{"formula": "PbAg₂SiS₄", "sg": "#12", "xc": "PBE", "cell volume per atom [Å³/atom]": 22}
{"formula": "Zn₃MgS₄", "sg": "#6", "xc": "PBEsol", "cell volume per atom [Å³/atom]": 20}
{"formula": "rutile TiO₂", "sg": "#136", "case": "uniaxially strained by +2% along [001]", "xc": "GFN1-xTB (tight binding)", "cell volume per atom [Å³/atom]": 9, "observed": "unstrained TiO2 (P42/mnm): volume = 10.41 Å³/atom (diffraction)"}
{"formula": "Nb₃HfO₈", "sg": "#71", "case": "ε_biax = -0.8% in the (001) plane", "xc": "PBEsol", "cell volume per atom [Å³/atom]": 12}
{"formula": "TiNbMo4", "sg": "P2/m", "case": "at 6 GPa", "xc": "PBE", "cell volume per atom [Å³/atom]": 16}
{"formula": "ZrTaNb2N4", "sg": "P3m1", "case": "+1.2% biaxial strain in the (0001) plane", "xc": "LDA", "cell volume per atom [Å³/atom]": 11}
{"formula": "Ta₅P₆", "sg": "#193", "xc": "PBEsol", "cell volume per atom [Å³/atom]": 16}
{"formula": "SnHfSrBaO₆", "sg": "#47", "case": "uniaxially strained by +0.8% along [010]", "xc": "PET-OMAD-S (machine-learned potential)", "cell volume per atom [Å³/atom]": 14}
{"formula": "VZn2Ge", "sg": "P4/mmm", "xc": "PBE", "cell volume per atom [Å³/atom]": 14}
{"formula": "Al₅GaP₆", "sg": "#8", "case": "uniaxially strained by -2.4% along [010]", "xc": "SevenNet-0 (machine-learned potential)", "cell volume per atom [Å³/atom]": 21}
{"formula": "Ga2AlN3", "sg": "P3m1", "case": "at 4 GPa", "xc": "CHGNet 0.3.0+D3(BJ) (machine-learned potential)", "cell volume per atom [Å³/atom]": 11}
{"formula": "sulvanite-type Cu3TaS4", "sg": "P-43m", "xc": "PBE", "cell volume per atom [Å³/atom]": 22}